Calculated properties

[PBEsol] (10-10) wurtzite InSb surface, 8.0-Å-thick slab: computed E_g^dir = 0.729 eV; vs experiment: bulk InSb (ZnS type, F-43m): band gap = 0.17 eV (298 K)
[PBE] TiAu2 in I4/mmm, (001) surface, 4.2 Å film (remark: doubtful): E_surf = 1.48 J m⁻²
[PW91] Al2SbP in P-4m2, No. 115: harmonic mean of the directional hole effective masses = 0.230 m_0, frequency of the highest optical mode at Γ in the computed cell = 373.9 1/cm, mixing energy relative to AlSb and AlP in the F-43m structure = 73.73 meV per atom
[LDA] (100) CoPd3Ni2 surface in C2/m, No. 12, 6.4-Å-thick slab: workfunction = 5.41 eV
[PBE] (10-10) wurtzite GaSb surface in P63mc, No. 186, 15.2-Å-thick slab: VBM depth below vacuum = 4.47 eV; vs experiment: GaSb (F-43m): ionisation energy = 4.76 eV
[PBEsol] (100) Mg2SnSiN4 surface in I-4, No. 82, 11.8-Å-thick slab: VBM depth below vacuum = 5.27 eV
[MACE-MPA-0 (machine-learned potential)] Zn4S3Se in Amm2, No. 38: heat of formation = -0.78 eV atom⁻¹
[RPBE] (100) alpha-ZrSi surface, 13.9-Å-thick slab: electronic density of states near the Fermi level (within about 0.2 eV) = 0.522 states/eV per atom
[PBE] Bi2O2Se in I4/mmm, (101) surface, 3.7 Å film: E_surf = 0.28 J m⁻²
[r²SCAN] Ba3SrH6N2Se12 in P-6, S substituting for Se (2-fold site), 1 in 12: ΔE_sub = -0.26 eV
[LDA] Cu2SeSO8 in Amm2, No. 38: largest local spin magnetic moment μ_spin = 0.424 Bohr magnetons
[PBEsol] (110) B2 MnV surface, 8.0-Å-thick slab (remark: doubtful): workfunction = 4.86 eV
[r²SCAN+D3(BJ)] Mo4Se3Te5 in Pm, No. 6, phosphorus substituting for tellurium (site 2 of 5), dopant: P, 10%: electronic density of states near the Fermi level (within about 0.4 eV) = 0.311 states/eV per atom
[PBE] (010) TiPtCuAl3 surface in Amm2, No. 38, 3.7-Å-thick slab: E_surf = 1.65 J m⁻²
[LDA] (11-20) hexagonal FeTe surface in P63/mmc, No. 194, 4.0-Å-thick slab: workfunction = 4.57 eV; vs experiment: FeTe (P4/nmm): work function = 4.43 eV (film, 10 layers, (001) face, UPS)
[PBEsol] Ca4GeN4 in P21/c, No. 14, aluminum substituting for germanium, 1 of 4 replaced: ΔE_sub = -0.09 eV
[PBE0@PBE] (11-20) InAl2N3 surface in P3m1, No. 156, 9.8-Å-thick slab: computed energy band gap = 2.85 eV
[PBE] (100) MgZr2TiBi2 surface in Immm, No. 71, 8.3-Å-thick slab: electronic density of states near the Fermi level (within about 0.2 eV) = 0.928 states/eV per atom
[PBEsol] CaHfTe3 in Pnma, No. 62: lattice parameter along the a axis = 7.792 Å, b-axis length = 10.63 Å, c = 7.162 Å, density ρ = 6.735 g/cc, mean nearest-neighbour distance = 2.903 Å, mean bond length at the Hf site for 6-fold coordination = 2.857 Å
[PET-OMAD-S (machine-learned potential)] Ta6In5 in P63/mmc, No. 194, lead substituting for indium (next to 9 Ta), 1 of 20 replaced: ΔE_sub = 0.91 eV
[PBEsol] MgZn3S2Se2 in P3m1, (11-20) surface, 7.8 Å film: E_surf = 0.37 J m⁻²
[PBE] NiTi2 in Fm-3m, (111) surface, 13.3 Å film: electronic density of states near the Fermi level (within about 0.2 eV) = 1.649 states/eV per atom
[PBE] Y4HfTi2SnO14 in C2/m, No. 12 (remark: doubtful): harmonic mean of the directional hole effective masses = 1.178 m_0
[PBE] GaBP2 in P3m1: polycrystalline shear wave velocity = 4.615 km/s, elastic-constant Debye temperature T_D = 601.2 K